First-principles data

- AlInTe3 (No. 11), +2.4% shear strain between [010] and [001]: MACE-MPA-0+D3(BJ) (machine-learned potential) lowest optical phonon at the zone centre (negative if imaginary) 27.27 cm⁻¹
- Bi2Mg2RbK (No. 99): PBEsol0 highest zone-centre vibration of the computed cell 258.2 cm⁻¹, energy of mixing from RbMgBi and KMgBi in the P4/nmm structure 2.055 meV/atom
- Ge4SSeTe2 (No. 160): DFT (r2SCAN) volume 25 Å³/atom
- AlB2N3 (Cm), at 7.5 GPa: RS-DDH calculated band gap 4.3 eV
- ZnPt4Ge2 (No. 123): hybrid DFT (HSE06) calculated band gap 0.0 eV
- NiPdF6 (No. 148), +1.5% shear strain between [0001] and [11-20]: DFT (r2SCAN) lowest optical phonon at the zone centre (negative if imaginary) 161.2 cm⁻¹
- SnHf2S2Se4 (No. 156): HSE06+D3(BJ) (remark: without LO-TO splitting) highest zone-center phonon frequency 345 cm-1
- wurtzite magnesium telluride: DFT (r2SCAN) volume 34 Å³/atom; vs measured: volume = 32.42 Å³/atom (diffraction)
- BiInRb2IBr5 (No. 1), on the lattice of K2InBiIBr5: DFT (r2SCAN) static dielectric constant 16
- LiCsTe (No. 187): hybrid DFT (HSE06) calculated smallest direct gap 2.904 eV
- Zn2Cd2CaTe5 (No. 160), +0.75% uniaxial strain along [0001]: vdW-DF-cx calculated smallest direct gap 0.789 eV
- FeSi-type RuSi (P213), +1% uniaxial strain along [110], other dimensions held: SOGGA11 energy relative to the unstrained cell 1.227 meV/atom, uniaxial stress, positive in tension 3.134 GPa
- Al2GaNP2 (No. 156), +0.5% biaxial strain in the (0001) plane: DFT (LDA) (remark: doubtful: the gap is so narrow that the bands may be crossed or inverted) calculated smallest direct gap 0.090 eV
- Cu2BaSiSe2Te2 (No. 5): PET-OMat-S (machine-learned potential) bulk modulus 30 GPa
- Hg3Zn2Te5 (No. 119): DFT-PBEsol volume 32 Å³/atom
- Mn2SnNi9 (P-3m1): MACE-MPA-0 (machine-learned potential) (remark: without LO-TO splitting) highest zone-center phonon frequency 285 cm-1